{"compound": "CoPd2PtSi5", "space_group": "#156", "system": "[0001] axis strained uniaxially by -3%", "method": "PET-MAD-S 1.6 (machine-learned potential)", "average volume per atom [Å3/atom]": 15.1}
{"compound": "U2Pt2In", "space_group": "P4/mbm", "method": "DFT (PBEsol)", "remark": "not the ground state", "average volume per atom [Å3/atom]": 21.1}
{"compound": "Co2InNb2", "space_group": "#127", "system": "[100] axis strained uniaxially by +1.5%", "method": "GAM", "average volume per atom [Å3/atom]": 15.6}
{"compound": "gallium trichloride (GaCl3)", "space_group": "#2", "system": "at 8 GPa", "method": "r²SCAN+rVV10", "average volume per atom [Å3/atom]": 19.6, "measured": "GaCl3 (C2/m) at ambient pressure: volume = 29.31 Å³/atom (diffraction)"}
{"compound": "F5Rb", "space_group": "#141", "method": "r2SCAN meta-GGA", "average volume per atom [Å3/atom]": 16.1}
{"compound": "delafossite CuO2Sc", "space_group": "#166", "system": "under biaxial strain of +4.5% in the (0001) plane", "method": "PBEsol+U", "average volume per atom [Å3/atom]": 13.4, "measured": "unstrained CuO2Sc (R-3m): volume = 12.75 Å³/atom (diffraction)"}
{"compound": "Co2Rh3", "space_group": "#65", "method": "HSE06 hybrid DFT", "remark": "doubtful", "average volume per atom [Å3/atom]": 13.2}
{"compound": "rocksalt zinc sulfide", "method": "DFT-LDA", "average volume per atom [Å3/atom]": 15.3, "measured": "ZnS (10-layer polytype, P63mc): volume = 19.76 Å³/atom (diffraction)"}
{"compound": "ordered K0.5Rb0.5SeO4F", "space_group": "#1", "system": "under biaxial strain of -1% in the (010) plane", "method": "DFT (PBEsol)", "average volume per atom [Å3/atom]": 16.7}
{"compound": "Pt3W", "space_group": "#166", "method": "HSE06 hybrid DFT", "average volume per atom [Å3/atom]": 15.2}
{"compound": "CrNi5", "space_group": "#123", "method": "MACE-MPA-0 (machine-learned potential)", "average volume per atom [Å3/atom]": 11.0}
{"compound": "Y2TaCo2", "space_group": "Immm", "method": "DFT (PBEsol)", "average volume per atom [Å3/atom]": 18.6}
{"compound": "C4H2N2O4", "space_group": "#14", "system": "at 3 GPa", "method": "rVV10", "average volume per atom [Å3/atom]": 8.9, "measured": "C4H2N2O4 (P21/c) at ambient pressure: volume = 10.12 Å³/atom (293 K, diffraction)"}
{"compound": "Ac2Br2SeTe", "space_group": "#164", "method": "DFT (PBEsol)", "average volume per atom [Å3/atom]": 30.3}
{"compound": "CoMoNbRu", "space_group": "#216", "system": "[111] axis strained uniaxially by -1.2%", "method": "DFT (PBEsol)", "average volume per atom [Å3/atom]": 14.0}
{"compound": "ordered HfIrCoIn0.5Ga0.5", "space_group": "#115", "system": "under biaxial strain of +2% in the (001) plane", "method": "r2SCAN meta-GGA", "average volume per atom [Å3/atom]": 15.9}
{"compound": "Co5Fe7NiPt", "space_group": "#99", "method": "DFT (PBEsol)", "average volume per atom [Å3/atom]": 11.3}
{"compound": "AlIrMnNi", "space_group": "#47", "method": "PET-OMat-S (machine-learned potential)", "average volume per atom [Å3/atom]": 13.1}
{"compound": "Sr2Zn4GeSi3", "space_group": "P-4m2", "system": "-1% biaxial strain in the (001) plane", "method": "PET-MAD-S 1.6 (machine-learned potential)", "average volume per atom [Å3/atom]": 19.1}
{"compound": "Be7CdS5Se3", "space_group": "#156", "method": "r2SCAN meta-GGA", "average volume per atom [Å3/atom]": 16.7}
{"compound": "tetragonal silver gallium sulfide", "method": "DFT (PBEsol)", "average volume per atom [Å3/atom]": 21.2, "measured": "volume = 21.30 Å³/atom (diffraction)"}
{"compound": "carbon dioxide (CO2)", "space_group": "#136", "system": "relaxed from P42/mnm", "method": "HSE06+D3", "remark": "doubtful: two programs disagree under rVV10", "average volume per atom [Å3/atom]": 15.1, "measured": "CO2 (Pa-3): volume = 14.82 Å³/atom (150 K, diffraction)"}
{"compound": "La2NiO6V", "space_group": "#148", "system": "under biaxial strain of -1% in the (0001) plane", "method": "r2SCAN meta-GGA", "remark": "not the ground state", "average volume per atom [Å3/atom]": 11.7}
{"compound": "ordered Mg0.5Cd0.5Se0.5Te0.5", "space_group": "#160", "system": "under biaxial strain of -2% in the (10-10) plane", "method": "DFT (PBEsol)", "average volume per atom [Å3/atom]": 29.6}
{"compound": "Ag2I6Ir", "space_group": "#148", "method": "HSE06+D3(BJ)", "average volume per atom [Å3/atom]": 29.8}
{"compound": "AlGaO8PtTl6", "space_group": "#216", "method": "DFT (PBEsol)", "average volume per atom [Å3/atom]": 15.9}
{"compound": "AuAsSe", "space_group": "P21/m", "system": "at 1.5 GPa", "method": "DFT (PBEsol)", "average volume per atom [Å3/atom]": 19.7}
{"compound": "3R-CNb2S2", "system": "[11-20] axis strained uniaxially by -0.8%", "method": "r²SCAN+D3(BJ)", "average volume per atom [Å3/atom]": 15.7, "measured": "unstrained CNb2S2 (R-3m): volume = 15.76 Å³/atom (diffraction)"}
{"compound": "rock-salt ZnTe", "space_group": "Fm-3m", "method": "MACE-MPA-0 (machine-learned potential)", "average volume per atom [Å3/atom]": 23.9, "measured": "ZnTe (F-43m): volume = 28.22 Å³/atom (diffraction)"}
{"compound": "Tl3VF7", "space_group": "Cm", "method": "PBE+U", "average volume per atom [Å3/atom]": 20.5}
{"compound": "AuCuPd6", "space_group": "#123", "system": "[001] axis strained uniaxially by -2.4%", "method": "HSE06 hybrid DFT", "average volume per atom [Å3/atom]": 14.9}
{"compound": "MgO8P4", "space_group": "#2", "method": "HSE06 hybrid DFT", "average volume per atom [Å3/atom]": 13.3}